- orthorhombic PbAs<sub>2</sub>S<sub>4</sub> (#62): PBE computed E<sub>g</sub>^dir 0.941 eV
- tetragonal Sn<sub>5</sub>MgO<sub>6</sub> (#99), under biaxial strain of +1.5% in the (001) plane: r2SCAN+D3(BJ) computed E<sub>g</sub>^dir 1.695 eV
- rhombohedral KNbO<sub>3</sub>: HSE06@PBE computed E<sub>g</sub>^dir 5.179 eV
- wurtzite LiF (#186), under biaxial strain of -1% in the (11-20) plane: PBE0@PBE computed E<sub>g</sub>^dir 10.67 eV [expt.: unstrained LiF (Fm-3m): band gap 13.6 eV (direct, at zone centre)]
- rutile TiO<sub>2</sub>: PBE computed E<sub>g</sub>^dir 1.823 eV [expt.: smallest direct gap 3.2 eV (rutile)]
- monoclinic HfSnS<sub>2</sub>Se<sub>2</sub> (#6), +2.4% biaxial strain in (100), no Poisson relaxation: HSEsol computed E<sub>g</sub>^dir 1.072 eV
- trigonal ordered Cd<sub>0.5</sub>Zn<sub>0.5</sub>Te (#156), +1% biaxial strain in (0001), no Poisson relaxation: r2SCAN0 computed E<sub>g</sub>^dir 2.438 eV
- hexagonal LiBaAs (#187): PBE0 computed E<sub>g</sub>^dir 1.919 eV
- cubic CaMgGe (#216): LDA computed E<sub>g</sub>^dir 1.113 eV
- tetragonal ZnIn<sub>2</sub>Se<sub>4</sub> (#82), under biaxial strain of +1% in the (001) plane: PBEsol computed E<sub>g</sub>^dir 0.922 eV [expt.: unstrained ZnIn2Se4 (thiogallate, I-4): smallest direct gap 1.82 eV (300 K, optical)]
- Ba2H3NO6 (P-62m): HSE06@PBE computed E<sub>g</sub>^dir 4.707 eV
- Ga3As2Sb (I-4m2): r2SCAN (remark: doubtful: the gap is so narrow that the bands may be crossed or inverted) computed E<sub>g</sub>^dir 0.143 eV
- NiAs2 (C2/c): GW (G₀W₀@PBEsol) computed E<sub>g</sub>^dir 0.762 eV [expt.: NiAs2 (β, rammelsbergite, marcasite type, Pnnm): band gap 0.05 eV (ceramic, thermal gap, approximate, from data at 400-500 K, resistivity vs temperature)]
- wurtzite SiC: GW (G₀W₀@PBE) computed E<sub>g</sub>^dir 4.903 eV [expt.: SiC (cubic, F-43m): smallest direct gap 6.0 eV (300 K)]
- wurtzite GaN (#186), cell parameters taken from AlN: PBE computed E<sub>g</sub>^dir 2.643 eV [expt.: unstrained GaN (wurtzite, P63mc): band gap 3.4 eV (at Γ)]
- rhombohedral ScAlIn<sub>2</sub>O<sub>6</sub> (#146), under biaxial strain of +2.4% in the (10-10) plane: B3LYP computed E<sub>g</sub>^dir 4.358 eV
- SiO2 (P6222), +1% biaxial strain in the (11-20) plane: HSE06@PBE computed E<sub>g</sub>^dir 7.650 eV [expt.: unstrained SiO2 (P42/mnm): optical gap 8.75 eV (single crystal, 290 K, optical absorption threshold)]
- ordered InTe<sub>0.25</sub>Se<sub>0.5</sub>S<sub>0.25</sub>, 2D sheet: HSE06 computed E<sub>g</sub>^dir 2.422 eV
- rocksalt MgSe (#225): GLLB-SC computed E<sub>g</sub>^dir 4.618 eV [expt.: MgSe (zincblende, F-43m): band gap 4.0 eV]
- FeSi-type RuSi (P213): HSE06@PBE (remark: doubtful: the step to a band edge, which was taken from another method's bands, may not hold here) computed E<sub>g</sub>^dir 0.569 eV [expt.: band gap 0.31 eV (activated resistivity)]
- GaAlAsSb (P3m1): HSE06@PBE computed E<sub>g</sub>^dir 0.741 eV
- MgZnSe2 (R3m): LDA computed E<sub>g</sub>^dir 1.454 eV
- tetragonal ordered CaZr<sub>0.5</sub>Ti<sub>0.5</sub>O<sub>3</sub> (#99), cell parameters taken from Sr<sub>2</sub>ZrTiO<sub>6</sub>: PBEsol computed E<sub>g</sub>^dir 2.435 eV
- rhombohedral ordered Hg<sub>0.5</sub>Zn<sub>0.5</sub>Se<sub>0.5</sub>Te<sub>0.5</sub> (#160), under biaxial strain of -1% in the (10-10) plane: HSE06 computed E<sub>g</sub>^dir 0.581 eV